First-principles data

1. AuAlSe2 in R3m, No. 160: PET-OMat-S (machine-learned potential) enthalpy of formation -0.37 eV atom⁻¹
2. InBeP in P4/nmm, No. 129: PBE (remark: without LO-TO splitting) top zone-centre optical mode 544 cm^-1
3. AuTlI4 in P21/c, No. 14, (001)-plane biaxial strain: +0.5%: rev-vdW-DF2 (remark: doubtful: the gap is so narrow that the bands may be crossed or inverted) calculated energy gap 0.11 eV
4. ordered Ba0.5Sr0.5ZrO3 in P-6m2, No. 187: PBEsol volume per atom 16.0 Å³ per atom
5. ThCu2Si2 in P4/nmm, No. 129: r²SCAN+SOC density of states within about 0.2 eV of the Fermi energy 0.247 states/eV per atom
6. TiTaO4 in Cmmm, No. 65: PBEsol density of states within about 0.2 eV of the Fermi energy 0.563 states/eV per atom, spin polarisation in the vicinity of the Fermi level 35.47 %, largest single-site spin moment (m_max) 0.395 Bohr magnetons
7. NiO in R-3m, No. 166: LDA (VWN) total magnetic moment per atom 0.00 μ_B/atom
8. TiAl in P4/nmm, No. 129: SCAN volume per atom 16.2 Å³ per atom
9. AgCrS2 in R3m, No. 160: PBE largest single-site spin moment (m_max) 3.217 Bohr magnetons; vs experimental value: ordered moment = 2.66 μB (for Cr, at 1.5 K, by neutron diffraction, on a powder)
10. Ga2AlNAs2 in P3m1, No. 156: LDA calculated energy gap 0.00 eV
11. Ta2Nb5C7 in C2/m, No. 12: PBEsol enthalpy of formation -0.65 eV atom⁻¹
12. C14 Be2V in P63/mmc: PET-OMat-S (machine-learned potential) volume per atom 9.7 Å³ per atom
13. NbMoCr2Al2C2 in P3m1: rSCAN calculated energy gap 0.00 eV
14. Y3LuO6 in R3, +1.2% biaxial strain in the (0001) plane: PBE (remark: doubtful) hole eff. mass (directional harmonic avg.) 1.479 m₀
15. GeZrN2 in R-3m, No. 166: optB88-vdW stiffness matrix element C33 308.2 GPa, stiffness matrix element C44 73.92 GPa, Poisson's ratio (Voigt–Reuss–Hill average) 0.241, longitudinal wave velocity of the polycrystalline aggregate 6.875 km/s, transverse wave speed cT in a polycrystalline solid 4.014 km/s, Debye temperature from elastic constants 558.8 K
16. MgNi2O3 in P-3m1, No. 164: PBEsol cell parameter a 2.971 Å, lattice constant c 7.113 Å, crystal density 5.793 g/cm3, average nearest-neighbor distance 2.084 Å, minimum first-shell distance around Mg 2.084 Å, distance from Mg to its farthest first-shell neighbor 2.084 Å